orthorhombic VNi₅ (Cmmm) was studied in MEAM (force field) (remark: doubtful: it relaxed to a cell whose proportions differ from the given one's by over 8%), where its bulk modulus equals 196 GPa.
Within SevenNet-0 (machine-learned potential), hexagonal SrHOI (P6₃mc) is found to have a bulk modulus of 31 GPa.
Within PET-MAD-S 1.6 (machine-learned potential), monoclinic IrNTe (P2₁/c) is found to have a bulk modulus of 178 GPa.
Within DFT (r2SCAN), cubic Ti₄CuTe₈ (F-43m) is found to have a bulk modulus of 47 GPa.
Within BEEF-vdW, orthorhombic Cd₂PtO₄ (Cmmm) is found to have a bulk modulus of 98 GPa.
Within EAM (force field), orthorhombic Fe₃Pd (Pmmn) is found to have a bulk modulus of 140 GPa.
trigonal In₄Al₂N₃As₃ (P3m1) was studied in PET-MAD-S 1.6 (machine-learned potential), where its bulk modulus equals 88 GPa.
trigonal Ga₂In₄As₃Sb₃ (P3m1) was studied in DFT (r2SCAN), where its bulk modulus equals 50 GPa.
Within DFT (r2SCAN), tetragonal Sr₄BaO₅ (I4/m) is found to have a bulk modulus of 89 GPa.
KBaAs (F-43m) (on the lattice of KBaSb) was studied in PET-MAD-S 1.6+D3(BJ) (machine-learned potential), where its bulk modulus equals 13 GPa.
tetragonal Ca₄SbS₂Cl (I4/mmm) (in the Ca₄AsS₂Cl lattice) was studied in hybrid DFT (HSE06), where its bulk modulus equals 59 GPa.
orthorhombic CaAlNO (Pca2₁) was studied in SevenNet-l3i5 (machine-learned potential), where its bulk modulus equals 119 GPa.
hexagonal FePtAl (P6₃/mmc) was studied in MACE-MPA-0 (machine-learned potential), where its bulk modulus equals 177 GPa.
Within SevenNet-l3i5 (machine-learned potential), tetragonal Ca₂LuPt₇P₃ (I-4m2) is found to have a bulk modulus of 144 GPa.
Within PET-OMat-S (machine-learned potential), tetragonal MnFe₆Ni₇ (P4/mmm) is found to have a bulk modulus of 164 GPa.
Within hybrid DFT (HSE06), hexagonal LaZnGe (P6₃/mmc) is found to have a bulk modulus of 75 GPa.
TlSbF6 (R-3) was studied in DFT (PBEsol), where its bulk modulus equals 17 GPa.
HgZn2Cd2STe4 (P1) (P1 order with 56% unlike pairs) was studied in PET-OMat-S (machine-learned potential), where its bulk modulus equals 40 GPa.
Within DFT (PBEsol), cubic BaTiS₃ (Pm-3m) is found to have a bulk modulus of 82 GPa. Experimentally, BaTiS3 (P63/mmc) has a bulk modulus of 55.4 GPa (powder, synchrotron XRD in a diamond anvil cell).
NaNi2Ga (P63/mmc) was studied in hybrid DFT (HSE06), where its bulk modulus equals 37 GPa.
Ca2Ni3Ga (R-3m) was studied in hybrid DFT (HSE06), where its bulk modulus equals 85 GPa.
Within SevenNet-0 (machine-learned potential), hexagonal Zr₆CrAs₂ (P-62m) is found to have a bulk modulus of 118 GPa.
Within DFT (PBEsol), AgCo3Al4 (P4/mmm) is found to have a bulk modulus of 159 GPa.
Pd2AgSb (P4/mmm) was studied in DFT (PBEsol), where its bulk modulus equals 140 GPa.
tetragonal ZrCd₂Sb (I-4m2) was studied in DFT (r2SCAN), where its bulk modulus equals 87 GPa.
TaNb7 (I4/mmm) was studied in PET-MAD-S 1.6 (machine-learned potential), where its bulk modulus equals 108 GPa.
Within PET-OMat-S (machine-learned potential), trigonal CrVZrN₃ (P3m1) is found to have a bulk modulus of 225 GPa.
cubic LaPtSn (F-43m) was studied in DFT (PBEsol), where its bulk modulus equals 88 GPa.
Mg3Pt2Al4 (C2/m) was studied in SevenNet-0 (machine-learned potential), where its bulk modulus equals 81 GPa.
Within PET-OMat-S (machine-learned potential), tetragonal Hf₂Cu₂GeSiSb₂ (P-4m2) is found to have a bulk modulus of 104 GPa.
trigonal Nb₂Ir₃Ru₃ (P-3m1) was studied in DFT (PBEsol), where its bulk modulus equals 318 GPa.
trigonal Zr₃TiC₂In₂ (P3m1) was studied in PET-MAD-S 1.6 (machine-learned potential), where its bulk modulus equals 103 GPa.